Simulation summary

## WPd7 (space group I4/mmm, No. 139)
DFT-r2SCAN results
volume per atom: 15 Å³/atom

## Y4HfN5 (space group I4/m, No. 87)
r²SCAN+rVV10 results
volume per atom: 14 Å³/atom

## LaCo8Si5 (space group Cm, No. 8), spin polarisation off
DFT-r2SCAN results
volume per atom: 12 Å³/atom

## TlS (space group R-3m)
DFT-r2SCAN results
volume per atom: 25 Å³/atom
measured: TlS (I4/mcm): volume 25.76 Å³/atom (diffraction)